Ti3CrCN (space group Amm2)
functional: MACE-MPA-0 (machine-learned potential)
remark: without LO-TO splitting
ω_max(Γ): 563 1/cm

UNi6Ge6 (space group P6/mmm)
functional: DFT (PBEsol)
net magnetic moment μ: 0.19 Bohr magnetons per atom

Cd6SSe2Te3 (space group Pmm2)
functional: DFT-LDA
hole conductivity effective mass (directional harmonic mean): 0.110 m₀

copper zinc tin sulphide (space group C2)
functional: PET-OMat-S (machine-learned potential)
mean atomic volume: 20.3 Å³ per atom
measured: Cu2ZnSnS4 (I-4): volume = 20.02 Å³/atom (293 K, diffraction)

Sr2SiGeH12 (space group R-3m), (0001) plane strained biaxially by +2.4%, remaining dimensions unchanged
functional: HSE06 hybrid DFT
calculated E_gap: 1.92 eV

Pd5NiGe4 (space group Pm), -1.5% strain applied along the [100] axis
functional: HSE06 hybrid DFT
electronic density of states near the Fermi level (within about 0.2 eV): 0.145 states/eV per atom
E(ε) − E(0): 1.154 meV/atom
stress along the uniaxial loading direction (positive for tension): -1.365 GPa

Sr2Ni3ZnGe4 (space group P-4m2), at the lattice parameters of Sr2Pt3ZnGe4
functional: HSE06 hybrid DFT
electronic density of states near the Fermi level (within about 0.2 eV): 0.341 states/eV per atom

AgCu2VSe4 (space group P-42m)
functional: DFT (PBEsol)
G_H: 17.59 GPa
VRH Young's modulus: 45.18 GPa
C11: 72.42 GPa
C12: 18.63 GPa
C13: 17.30 GPa

Ti2Ag (space group Cmmm)
functional: EAM (force field)
G_H: 30.74 GPa
VRH Young's modulus: 84.06 GPa
polycrystalline Poisson's ratio ν (Hill average): 0.367
longitudinal wave velocity of the polycrystalline aggregate: 4.827 km s⁻¹
polycrystalline transverse sound velocity: 2.210 km s⁻¹
Debye temperature from elastic constants: 283.4 K

K2TaNbO6 (space group Cm), +2% strain applied along the [001] axis
functional: DFT (PBEsol)
lowest zone-centre optic mode frequency (negative when imaginary): 82.87 1/cm
average ε_∞: 5.372
direction-averaged n(0): 2.318
measured: KTa0.5Nb0.5O3 (alloy): refractive index = 2.275 (film, at 488 nm)

Cd3SnSi2O8 (space group C2/m)
functional: DFT (PBEsol)
mean atomic volume: 13.7 Å³ per atom

C22H15F2O6P (space group P1)
functional: r2SCAN+D3(BJ)
mean atomic volume: 10.6 Å³ per atom